| Crystal | Symmetry | Case | Functional | Remark | Result | lab value |
|---|---|---|---|---|---|---|
| Mo3Si | Pm-3n | free-standing 0.42 nm diameter [111] nanowire, 8 atoms per repeat, as Mo6Si2 | RPBE on rescaled r2SCAN geometries | partly reconstructed from the ideal cut | computed bandgap 0.50 eV | undoped Mo3Si (Pm-3n): band gap = 0 eV (a metal, no gap) |
| beta-Ga2O3 | C2/m | Ti on Ga's site, octahedral Ga site, charge +1, no free-carrier scattering, 1e20 defects/cm³, averaged over directions | PBEsol (partly with r2SCAN force constants) + T-matrix and Boltzmann transport | the same calculation in r2SCAN missed its lab check on dopants that give free carriers; the defect's scattering is probably a little low; the change in the bonds probably reaches beyond the atoms calculated | κL (300 K, boundary MFP 20 nm) 5.56 W/m-K; κL (300 K, boundary MFP 100 nm) 9.01 W/m-K; κL (300 K, boundary MFP 1000 nm) 13.5 W/m-K | - |
| CH2NH(a) → CH2(a) + NH(a) on the tungsten (110) surface | - | - | harmonic transition-state theory on r2SCAN+rVV10//rev-vdW-DF2 | the same calculation in rev-vdW-DF2 missed its lab check on barriers | log10 of the forward rate constant in s⁻¹ at 200 °C 6.5; log10 of the forward rate constant in s⁻¹ at 300 °C 7.7; log10 of the forward rate constant in s⁻¹ at 400 °C 8.5; base-10 logarithm of the per-site reverse rate constant in s⁻¹ at 300 °C and unit coverages -4.7; base-10 logarithm of the reactive sticking coefficient at 300 °C 0.0 | - |
| cubic CRu3Sc | No. 221 | single-crystalline, (110) top surface, I ∥ [001], specularity parameter p = 0 at all surfaces | r2SCAN + a Boltzmann size-effect model | not checked against measurements; its bulk resistivity comes from a calculation that missed its lab check | electrical resistivity as a 5 nm thin film at 295 K 27.1 uOhm cm; electrical resistivity as a 10 nm thin film at 295 K 20.5 uOhm cm; electrical resistivity as a 20 nm thin film at 295 K 16.7 uOhm cm | - |
| gaseous SnMe(OH) | - | name: hydroxo(methyl)tin | ωB97M-V without VV10//ωB97X-D3(BJ) | - | dipole moment μ 1.57 D | - |
| diamond cubic Si | No. 227 | defect pair of a substitutional Au impurity and a substitutional In impurity (Au_Si–In_Si), N↑ − N↓ equivalent to 1 μB at q = -1 and 0 μB at q = -2 | DD-r2SCAN | such values missed their lab check | free-to-bound emission linewidth at 0 K (hole capture in charge state -2) 0.10 eV | - |
| V_O near the interface of amorphous HfO2 deposited on monolayer MoS2 | - | 6.1 Å from interface 1 in a-HfO2, coordinated by 3 Hf | HSE06+D3(BJ) | one site in one model | total spin magnetisation in charge state +2 0.00 μB; shortest Hf-Hf distance across the vacancy in charge state +2 3.63 angstrom | - |
| gaseous InMe(PH3) | - | name: methyl(phosphine)indium | ωB97M-V//ωB97X-D3(BJ) | not checked against measurements | vertical ionization potential 7.16 eV; adiabatic ionisation potential (AIP) 6.86 eV | - |
| p(2×2)-O/Ir(111) (0.25 ML, fcc hollow) | - | Hf atom (bonded to 4 I, and to O and 2 Ir of the surface) of intact adsorbed HfI4, at a coverage of 0.98/nm² | PBEsol ΔSCF on r2SCAN+rVV10 geometries | not checked against measurements; partly dissociated, with a bond stretched by over 18%; at best metastable, as a reacted form is lower; a bond of the surface opens; less sure for a transition metal in a compound | XPS chemical shift of Hf 4f7/2 vs. Hf bonded to 4 I in HfI4(g) (adsorbate-free surface work function added) -2.29 eV | - |
| amorphous indium gallium zinc oxide with an atomic ratio of In:Ga:Zn = 5:1:6 | - | O atom (bonded to 2 In and 2 Zn; to 2 In and 1 Zn without the defect; 2.57 Å from the defect) at interstitial H (charge -1; as H on metal; nearest metals In at 1.9 Å, Zn at 1.9 Å, Zn at 3.0 Å, In at 3.1 Å and In at 3.3 Å) | LAK on r2SCAN geometries | such values missed their lab check; a learned potential made the glass; usually not the lowest form at this charge | ¹⁷O QCC (C_Q) 3.29 MHz | - |
| pre-fluorinated monoclinic HfO2(-111) (rearranged, F-bearing) that has lost 0.8 O/nm² and gained 2 F in place of each lost atom | - | reaction O(surface) + 2 HF(g) → 2 F(surface) + H2O(g), A = 1.31 nm² per surface cell | HSE06//r2SCAN+rVV10 | not checked against measurements; a rebuilt layer, which a real surface needn't reach | average reaction energy from zero to this coverage -1.19 eV | - |
| clean Ru(0001) | - | band of the C-H stretch of CH3 bonded to Ru and Si (the highest in wavenumber of 3 such; 2 modes per cell) at the reacting site before the step Cl* + SiMe3* → SiMe3Cl (earlier: SiMe3Cl dissociates at its bond to Cl), A_cell = 1.0 nm² | r2SCAN+rVV10 | - | average bond length for the stretching mode 1.094 angstrom; Cartesian interatomic force constant along the bond 30.2 eV/Å² | - |
| gaseous Si(OMe)3(OtBu) | - | name: (tert-butoxy)trimethoxysilane | PBE0-D3(BJ)//ωB97X-D3(BJ) | not checked against measurements | vertical ionization potential 9.60 eV; adiabatic ionisation potential (AIP) 8.99 eV | - |
| am-In2O3 | - | 20 O atoms (those within 4 Å of the defect) at an O vacancy holding two H (charge 0; as two H on metals; the missing O was bonded to 4 In; nearest metals In at 2.0 Å, In at 2.2 Å, In at 2.3 Å, In at 2.6 Å and In at 3.7 Å) | DFT-r2SCAN | not checked against measurements; a learned potential made the glass | site-averaged initial-state O 1s CLBE shift relative to the same sites without the defect 0.05 eV | - |
| amorphous indium gallium zinc oxide with an atomic ratio of In:Ga:Zn = 1:2:1 | - | O atom (neighbours Ga at 1.91 Å (which has 3 O), Zn at 1.97 Å (4 O), Zn at 2.04 Å (4 O), In at 2.47 Å (6 O); 3.07 Å from the defect) at an O vacancy (charge +1; the missing O was bonded to 1 In and 2 Ga; nearest metals Ga at 1.6 Å, Ga at 2.8 Å, In at 2.8 Å, In at 2.9 Å and Zn at 3.2 Å) | LAK on r2SCAN geometries | not checked against measurements; a learned potential made the glass; this form is never the stable one in HSE06 | isotropic ¹⁷O hyperfine constant a_iso -46.7 MHz; ¹⁷O hyperfine tensor eigenvalue closest to zero -36.4 MHz; ¹⁷O hyperfine coupling Ayy (intermediate-magnitude principal value) -36.7 MHz; principal ¹⁷O HFCC (largest in magnitude) -67.2 MHz | - |
| F dopant at the O site of amorphous In-Ga-O with cation ratio In:Ga = 3:1 | - | former O site (4 × In, originally 2.15, 2.16, 2.17, 2.21 Å), EF at CB edge, vs. 1/2 F2 and 1/2 O2 | DD-PBE0 | a learned potential made the glass; not checked against measurements; one site in one model | energy required to form the defect in charge state +1 -0.31 eV; energy required to form the defect in charge state -1 0.59 eV | - |
| YSi | Cmcm | off-center N on Si's site | DFT-PBEsol | not checked against measurements | formation energy relative to the most stable N site in the extreme Y-rich limit, where a native defect has zero formation energy 0.00 eV; formation energy relative to the most stable N site in the extreme Si-rich limit, where a native defect has zero formation energy 3.03 eV; formation energy relative to the most stable N site, at the midpoint of the chemical potential range 1.23 eV | - |
| interstitial N atom at the commensurate interface between the Si-terminated (111) surfaces of CoSi2 and 3C-SiC | - | most stable interstitial site, one solute atom per 1.10 nm², matched at 9:13 surface cells, rotated by 13.9°, SiC strained by 1.5% and 1.5% | DFT-r2SCAN | not checked against measurements; an idealized interface, with no sites tried inside the SiC | energy change on segregation from an interstitial site in bulk CoSi2 (negative if energetically favourable) -2.27 eV | - |
| 2H-MoS2 | - | Mn interstitial defect (Mn_i) | r2SCAN+rVV10 | - | closest manganese–sulfur distance, charge state +2 2.45 angstrom; closest manganese–sulfur distance, charge state +1 2.42 angstrom; closest manganese–sulfur distance, charge state -2 2.12 angstrom | - |
| In-doped Si3Ge (P-4m2, 2.08% of Ge sites substituted, 2.5×10²⁰ cm⁻³) | - | chemically ordered alloy, periodic neutral impurities, r2SCAN lattice of the undoped host, spin-orbit coupling neglected | DFT-r2SCAN | not checked against measurements | εv − εF for the undoped host with a jellium background at matched hole concentration 0.147 eV | - |
| bare a-InGaZnO4 surface | - | surface In atom (bonded to 6 O; 3.7 Å below the adsorbate-free surface's top heavy atom) beside reacted InEt3 (split into C4H10In (on O) and C2H5 (on In)), at a coverage of 0.86/nm² | r2SCAN ΔSCF on r2SCAN+rVV10 geometries | its lab check passed, but had no case like this; one small patch, and a learned potential made the glass; other products may be lower | In 3d5/2 core-level shift with respect to the substrate line 0.10 eV; initial-state term of ΔEB(In 3d5/2) relative to the substrate line 0.16 eV; core-hole screening contribution to the In 3d5/2 BE shift relative to the substrate signal -0.06 eV | - |
| surface reaction CH2NC(CH3)NCH2* → CH2NC(CH3)NCH* + H* on the Ni-terminated δ-Ni2Si(100) surface (axes b < a < c) | - | - | harmonic transition-state theory on optB88-vdW//rev-vdW-DF2 | the same calculation in rev-vdW-DF2 missed its lab check on barriers | log10 of the forward rate constant in s⁻¹ at 200 °C 4.0; log10 of the forward rate constant in s⁻¹ at 300 °C 5.7; log10 of the forward rate constant in s⁻¹ at 400 °C 6.8; base-10 logarithm of the per-site reverse rate constant in s⁻¹ at 300 °C and unit coverages 9.0 | - |
| F adatom on freestanding monolayer 1T-ZrS2 | - | - | dielectric-dependent range-separated hybrid r2SCAN | the same atoms are lower as another defect; such values missed their lab check | trap level Et − Ev (+/-) 0.75 eV; trap depth Ec − Et (+/-) 2.10 eV; (+1/-1) transition level referenced to vacuum -6.75 eV | - |
| gas-phase dissociation LiMe⁻ → Li + CH3⁻ | - | - | ωB97M-V//ωB97X-D3(BJ) | not checked against measurements; more diffuse functions might bind the anion more | energy of dissociation at 0 K 2.23 eV | - |
| bare CoSi2(111) slab whose topmost trilayer is Si–Co–Si | - | C atom (bonded to 2 H and 2 C) of intact adsorbed CpH, at a coverage of 0.91/nm² | RPBE ΔSCF on r2SCAN+rVV10 geometries | not checked against measurements | core-level C 1s binding-energy shift (relative to C bonded to 2 H and 2 C in gaseous CpH, after adding the adsorbate-free surface's work function) -1.49 eV | - |
| gaseous WCl(NH2)⁻ | - | quartet, anion of: amidochlorotungsten | ωB97X-D3(BJ) | - | d(W–Cl) 2.383 angstrom; d(W–N) 1.974 angstrom; Cl-W-N bond angle 180 degrees | - |
| product complex of the gas-phase ligand exchange ScCp3 + AlH3 → ScHCp2 + AlH2Cp | - | 2S+1 = 1 | r2SCAN-D4//ωB97X-D3(BJ) | not checked against measurements | H_rel (298 K, separated reactants as zero) -151.8 kJ mol⁻¹ | - |
| M-phase (P21/c) ZrO2 (-101) film with 8 layers of metal ions and vacuum on both sides | - | ε∥ = -3% (biaxial), no surface passivation | HSE06 on r2SCAN+rVV10 geometries | this method missed its lab check; the k-mesh can miss a band edge | mean bulk-based ionization potential (IP) of the top and bottom surfaces 7.51 eV | - |
| O2(ads) → 2 O(ads) on Cp-covered Rh(111) (1.3 Cp nm⁻²) | - | lateral cell area: 1.57 nm² | r2SCAN+rVV10//rev-vdW-DF2 | not checked against measurements; the slab's lower magnetic state isn't used | reaction energy with each species adsorbed separately -2.78 eV | - |
| amorphous H12Si108 (a-Si:H, 10 at.% H) | - | reaction Si-Si + H2O → Si-OH + H-Si of one molecule with one Si-Si bond, at one 2.43 Å bond picked for a low transition state and for a low product, with the attacked Si bonded to 4 Si, and the leaving Si to 4 Si at angles of 62°, 91° and 119° to the bond, at the transition state | r2SCAN+rVV10 | a learned potential made the glass; the highest of 2 saddles | atoms-in-molecules (AIM) charge on the Si undergoing attack 0.24 e; AIM charge on the departing silicon atom -0.28 e; Bader charge on the O atom of the molecule -1.42 e; atoms-in-molecules (AIM) net charge of the transferred hydrogen 0.61 e | - |
| gas-phase reaction Zn(NMe2)2 → ZnH(NMe2) + MeN=CH2 | - | - | transition-state theory on r2SCAN-D4//PBE0-D3(BJ) | not checked against measurements | lg(k∞/s⁻¹) at T = 200 °C -4.5; lg(k∞/s⁻¹) at T = 300 °C -1.2; lg(k∞/s⁻¹) at T = 400 °C 1.0 | - |
| otherwise clean Si(001)-2×1 with one P atom in the nearest like top site not bonded to the site | - | reaction Cl* + H* → HCl(g) (recombinative desorption) at neighbouring atoms of two dimers in one row (Si-Cl and Si-H), lateral cell area of 2.36 nm² | HSE06-D3(BJ)//r2SCAN+rVV10 | not checked against measurements | net reaction energy to the desorbed, separated products 2.74 eV | - |